Q: What does VASP (PBEsol with hybrid band edges) give for sodium-doped SnS with a dopant concentration of 10^19.95 cm⁻³, grown at 300 °C and anion share 0.98?
A: The log10 of the p-type carrier density in 1/cm³ is 19.95, the acceptor energy level is 0.00140 eV, the log10 of the compensating charge density in cm⁻³ is 14.2 and the solute supersaturation Δμ is 0.0706 eV.

Q: What does DFT (r2SCAN) give for the (101) facet of LaIrGaSnSi (space group P4/nmm)?
A: The γ_surf is 1.05 J/m².

Q: What does DFT (r2SCAN) give for neodymium magnesium titanate (Nd2MgTiO6) (space group P21/m)?
A: The mass density is 6.33 g/cm^3 and the energy above the convex hull of competing phases is 19 meV per atom.

Task: estimate the r²SCAN+rVV10 result for NaAg (space group Fd-3m).
Answer: magnetic moment per atom 0.00 μB/atom

Task: estimate the DFT (r2SCAN) result for YIrGe2 (space group Immm).
Answer: magnetic moment per atom 0.00 μB/atom

Q: What does r²SCAN+rVV10 give for the (001) facet of Ba3Sc2O5Cl2 (space group I4/mmm)?
A: The semi-local DFT ionization potential (IP) is 5.77 eV and the electron affinity at the semilocal level is 1.59 eV.

Q: What does DFT (r2SCAN) give for the (001) facet of Pt5Si (space group I4/mcm)?
A: The electron work function is 5.52 eV.

Task: estimate the r²SCAN+rVV10 result for the (110) facet of YIn3Te4 (space group Pm-3m).
Answer: γ_surf 0.52 J/m²

Q: What does DFT (r2SCAN) give for the (010) facet of Ba2Pd2Cd (space group Immm)?
A: The electron work function is 2.68 eV.

Task: estimate the DFT (r2SCAN) result for Al3BO6 (space group Pnma).
Answer: mass density 3.77 g/cm^3, energy above the convex hull of competing phases 14 meV per atom and cohesion energy 6.53 eV atom⁻¹

Q: What does B3LYP-D3(BJ) give for the 1:1 complex of H-bond donor CH3SH with acceptor NH(CH3)2?
A: The donor bond length change (complex − monomer) is 1.40 pm.

Task: estimate the DFT (r2SCAN) result for Ba(BrO3)2 (space group Fdd2).
Answer: mean atomic volume 18.1 Å³/atom
Experiment gives Ba(BrO3)2 (C2/c) a volume of 17.99 Å³/atom (diffraction).